formula & space group & system & functional & result & observed \\
\hline
WNiB & Cmcm, #63 & - & r2SCAN & theoretical density 13.49 g cm⁻³; E$_{coh}$ 6.55 eV per atom; DOS at the Fermi level 0.487 per eV per atom & - \\
PbGeTeS & Pc, #7 & - & PBE & calculated band gap 0.5 eV & - \\
Be$_4$CrO$_5$ & P4$_2$/mmc, #131 & - & r²SCAN+U & theoretical density 3.63 g cm⁻³; energy relative to competing phases 50 meV atom⁻¹ & - \\
C14 Laves phase TiFe$_2$ & P6$_3$/mmc, #194 & - & r2SCAN & magnetic moment per atom 1.1 μB/atom & - \\
MgAuAl & Pnma, #62 & - & r2SCAN & formation enthalpy -0.5 eV per atom & - \\
Mg$_3$CrN$_4$ & Pnma, #62 & - & HSE06 & calculated E$_g$ (direct) 2.68 eV & - \\
LiCuS & P4/nmm, #129 & - & r²SCAN+rVV10 & formation enthalpy -0.6 eV per atom & - \\
Bi2O3 & R-3c & no spin & r2SCAN & theoretical density 9.58 g cm⁻³; E$_{coh}$ 3.86 eV per atom & Bi2O3 (P21/c): cohesive energy 1735.6 kJ/mol, or 3.5977 eV per atom (298.15 K, enthalpy of atomisation at 298 K); Bi2O3 (monoclinic, P21/c): density 9200 kg/m³, or 9.2 g/cm³ \\
Mn$_4$SeS$_3$ & P$\bar{6}$m2, #187 & - & r2SCAN & maximum altermagnetic splitting ΔE$_{max}$ 0.32 eV; mean altermagnetic band splitting 0.062 eV; energy of the lowest non-altermagnetic order relative to the lowest altermagnetic order 58.0 meV per magnetic atom & - \\
CrNi3B5 & Cmcm & - & r2SCAN & largest atom-resolved magnetic moment 1.70 Bohr magnetons; saturation magnetisation μ_0M_s 0.00 T; magnitude of the spin polarisation P at the Fermi energy 0.0 %; energy by which FM order is favored over the best competing order -80 meV per magnetic atom & - \\
AgZn$_2$AlTe$_4$ & I$\bar{4}$2m, #121 & - & HSEsol & average volume per atom 29 Å³/atom & - \\
CsReO$_2$F$_4$ & Cm, #8 & - & r²SCAN+rVV10 & formation enthalpy -2.5 eV per atom & - \\
RuOF$_3$ & P4$_2$/mnm, #136 & - & r2SCAN & magnetic moment per atom 0.0 μB/atom & - \\
MgBe$_2$S$_4$ & Pc, #7 & - & a learned potential, on a structure that the potential relaxed and DFT didn't & MLIP-relaxed volume (no DFT relaxation) 16.38 Å³/atom; ΔE$_f$ with both energy and relaxation from an ML potential instead of DFT -1.204 eV per atom; ML-potential decomposition energy (negative if stable, structure relaxed by the potential and not by DFT) 57 meV atom⁻¹ & - \\
HfNiGa & Pnma, #62 & - & r2SCAN & theoretical density 11.12 g cm⁻³; energy relative to competing phases 49 meV atom⁻¹; E$_{coh}$ 5.24 eV per atom; DOS at the Fermi level 0.53 per eV per atom & - \\
lithium iron arsenide (LiFeAs) & P6$_3$mc, #186 & - & r2SCAN & theoretical density 4.90 g cm⁻³; E$_{coh}$ 3.29 eV per atom; DOS at the Fermi level 0.37 per eV per atom & - \\
KNi$_2$TeO$_6$ & P312, #149 & - & PBE & theoretical density 4.14 g cm⁻³; energy relative to competing phases -2 meV atom⁻¹; E$_{coh}$ 4.21 eV per atom; DOS at the Fermi level 0.62 per eV per atom & - \\
La2ZnAlI & P63mc & - & PBE & formation enthalpy -0.7 eV per atom & - \\
NaLiGeF6 & P312 & - & r²SCANh & calculated E$_g$ (direct) 8.78 eV; theoretical density 3.40 g cm⁻³; energy relative to competing phases -1 meV atom⁻¹ & - \\
Bi$_2$NbO$_5$Cl & P4mm, #99 & - & r²SCAN+rVV10 & magnetic moment per atom 0.0 μB/atom & - \\
Cu2S & P4/nmm & - & HSE06 & calculated E$_g$ (direct) 1.25 eV & Cu2S (monoclinic low chalcocite, P21/c): smallest direct gap 1.28 eV (nanostructure, film, UV-visible reflectance) \\
ZnTe & P6422 & - & r²SCAN+rVV10 & theoretical density 6.29 g cm⁻³; energy relative to competing phases 141 meV atom⁻¹; E$_{coh}$ 2.49 eV per atom & ZnTe (F-43m): density 5.64 g/cm³ (300 K), cohesive energy 106.3 kcal/mol \\
Mn$_2$O(PO$_4$) & I4$_1$/amd, #141 & - & PBE & magnetic moment per atom 0.0 μB/atom & - \\
Cs$_2$LiYSb$_2$ & P$\bar{4}$m2, #115 & - & r2SCAN & average volume per atom 39 Å³/atom & - \\